Simulation summary

trigonal indium scandium nitride In<sub>5</sub>ScN<sub>6</sub> [P31m], lattice parameters set to In<sub>5</sub>AlN<sub>6</sub> values by LDA -> directional harmonic mean hole mass ⟨1/m<sub>h</sub>*⟩⁻¹ 0.381 m_e
Al2BN3 [P63mc], at 12 GPa by GLLB-SC -> directional harmonic mean hole mass ⟨1/m<sub>h</sub>*⟩⁻¹ 0.907 m_e
L10 PtNi [P4/mmm], ISPIN = 1 by PBEsol -> theoretical electronic band gap 0.0 eV [observed: Pt0.5Ni0.5 (alloy, disordered fcc, Fm-3m): band gap = 0 eV (a metal, no gap)]
cubic platinum palladium silicide PtPdSi [F-43m] by PBE -> theoretical electronic band gap 0.0 eV
SnGe3Se4, sheet, +0.8% biaxial strain in its plane by PBE+SOC (remark: doubtful) -> ionisation energy 4.5 eV
rhombohedral iron(III) sulfide [R-3c], +3% [0001] uniaxial strain, lateral dimensions fixed by PET-MAD-S 1.6 (machine-learned potential) -> strain energy E<sub>s</sub> 5.331 meV atom⁻¹, longitudinal stress in uniaxial tension (+) or compression (−) 4.173 GPa
trigonal SrGeTeS<sub>6</sub> [P312] by PET-OMAD-S (machine-learned potential) -> volume per atom 24 Å³/atom
GaP [Fmm2] by rev-vdW-DF2 -> volume per atom 24 Å³/atom [observed: GaP (F-43m): volume = 20.24 Å³/atom (diffraction)]